Simulation summary

| Compound | Space group | System | experimental value | Method | Remark | Result |
|---|---|---|---|---|---|---|
| SnSi₃C₂Ge₂ | Cm | biaxially strained by +1% in the (010) plane, cell otherwise fixed | - | LDA | - | average DOS within approximately ±0.2 eV of the Fermi level 0.255 states/eV per atom |
| AgIn2Sn2 | I4/mmm | - | - | PBEsol | - | average DOS within approximately ±0.2 eV of the Fermi level 0.411 states/eV per atom |
| TiNbN2 | P4/mmm | - | - | PBEsol | - | average DOS within approximately ±0.2 eV of the Fermi level 0.430 states/eV per atom; mean Fermi velocity ⟨vF⟩ 8.425 10⁵ m/s |
| Pd (palladium) | Fm-3m | - | shear modulus 43.6 GPa (fcc), Young's modulus 124 GPa (298 K), C11 234.1 GPa (0 K, low-temperature limit), C12 176.1 GPa (fcc) | AM05 | - | average DOS within approximately ±0.2 eV of the Fermi level 2.129 states/eV per atom; mean Fermi velocity ⟨vF⟩ 2.972 10⁵ m/s; modulus of rigidity (Hill average) 56.13 GPa; Young's modulus E in the Hill approximation 154.4 GPa; elastic tensor component C11 249.7 GPa; elastic tensor component C12 185.0 GPa |
| Sr₂CuO₃ (distrontium copper trioxide) | Immm | +1.5% uniaxial deformation along [010] | - | PBEsol+U | - | average DOS within approximately ±0.2 eV of the Fermi level 0.119 states/eV per atom |
| ZrMoN₂ | R-3m | - | - | LAK | - | average DOS within approximately ±0.2 eV of the Fermi level 0.504 states/eV per atom; mean Fermi velocity ⟨vF⟩ 4.876 10⁵ m/s |
| Sc₄CdPb | P-6m2 | +3% uniaxial deformation along [1-100] | - | PBEsol | - | average DOS within approximately ±0.2 eV of the Fermi level 1.367 states/eV per atom; E(ε) − E(0) 4.053 meV/atom; stress along the uniaxial loading direction (positive for tension) 1.941 GPa |
| Co₃PtSi₄ | R3 | - | - | r²SCAN | - | average DOS within approximately ±0.2 eV of the Fermi level 0.419 states/eV per atom |
| Sn4S2SeTe | Pmmm | on the lattice of Pb4S2SeTe | - | LDA | doubtful | average DOS within approximately ±0.2 eV of the Fermi level 0.039 states/eV per atom |
| InBP₂ | R3m | - | - | PBEsol | - | average DOS within approximately ±0.2 eV of the Fermi level 0.097 states/eV per atom; modulus of rigidity (Hill average) 43.02 GPa; Young's modulus E in the Hill approximation 110.7 GPa; elastic tensor component C11 120.3 GPa; elastic tensor component C12 48.51 GPa; elastic tensor component C13 60.03 GPa |
| hcp metallic lead | - | - | - | LDA | - | average DOS within approximately ±0.2 eV of the Fermi level 0.531 states/eV per atom |
| Ga₂SbBr | R-3m | keeping the Ga₂SbCl lattice | - | PBEsol | - | average DOS within approximately ±0.2 eV of the Fermi level 0.508 states/eV per atom; mean Fermi velocity ⟨vF⟩ 6.088 10⁵ m/s |